Calculated properties

rVV10 run on C₄H₁₂F₂CuN₂₀ (space group P4nc) finished: enthalpy of formation = -0.11 eV per atom
PBEsol+SOC run on WMnFeZn (space group F4̄3m) finished: density of states N(E) averaged over approximately E_F ± 0.2 eV = 0.934 states/eV per atom, highest spin moment of any atom = 0.632 Bohr magnetons, largest orbital moment magnitude on any atom = 0.027 Bohr magnetons
PBEsol+DMFT run on PdAu (space group Pm-3m) finished: largest long-lived d-shell local moment in the paramagnetic state = 0.042 Bohr magnetons, largest unscreened (instantaneous) d-shell local moment = 0.648 Bohr magnetons, m*/m_band = 1.055
mBEEF run on SbP (space group C2/m), at 0.5 GPa finished: volume = 27.3 Å3/atom
WC run on Sr2BiSbO4BrCl (space group Pm), at 4 GPa finished: directional harmonic mean hole mass ⟨1/m_h*⟩⁻¹ = 1.280 m0
PET-OMat-S (machine-learned potential) run on Nb₂WCo₄Ag (space group Pmmm) finished: softest optical mode frequency at q = 0 (negative if unstable) = 96.61 cm^-1
PBEsol run on Cs₂GeClBr₃ (space group Immm), -3% biaxial strain in the (001) plane finished: directional harmonic mean hole mass ⟨1/m_h*⟩⁻¹ = 0.113 m0, strain energy = 11.29 meV atom⁻¹, mean in-plane stress σ_∥ (positive = tensile) = -1.768 GPa
SevenNet-l3i5 (machine-learned potential) run on RhCo₄Ga₅ (space group P4/mmm) finished: Hill shear modulus = 47.83 GPa, VRH Young's modulus = 132.0 GPa, C11 = 217.0 GPa, C12 = 163.6 GPa, C13 = 164.7 GPa, C33 = 223.1 GPa
PBEsol run on defect chalcopyrite HgIn₂Se₄ finished: volume = 28.3 Å3/atom; vs lab value: volume = 28.00 Å³/atom (diffraction)
r²SCAN run on ScC₂ (space group C2/m) finished: incompressibility = 128 GPa
WC run on alpha-W, -0.75% uniaxial strain along [111] finished: density of states N(E) averaged over approximately E_F ± 0.2 eV = 0.463 states/eV per atom, ⟨v_F⟩ = 8.052 10⁵ m/s, strain energy = 1.236 meV atom⁻¹, uniaxial stress (tension positive) = -3.179 GPa
PBEsol run on MgAgAlSe₃ (space group Cc) (remark: doubtful: it relaxed to a cell whose proportions differ from the given one's by over 8%) finished: volume = 24.8 Å3/atom
r²SCAN run on Ba₄AsTe₂Br (space group I4/mmm) finished: directional harmonic mean hole mass ⟨1/m_h*⟩⁻¹ = 0.552 m0, Hill shear modulus = 16.87 GPa, VRH Young's modulus = 42.41 GPa, C11 = 72.89 GPa, C12 = 10.08 GPa
r²SCAN+D3(BJ) run on YSe₅ (space group Cmcm) finished: volume = 27.4 Å3/atom
PBEsol+DMFT run on ZrVSb (space group I4/mmm) finished: largest long-lived d-shell local moment in the paramagnetic state = 0.272 Bohr magnetons, largest unscreened (instantaneous) d-shell local moment = 1.886 Bohr magnetons, m*/m_band = 1.225
TASK run on orthorhombic perovskite KNbO₃, at 10 GPa finished: calculated band-gap energy = 2.73 eV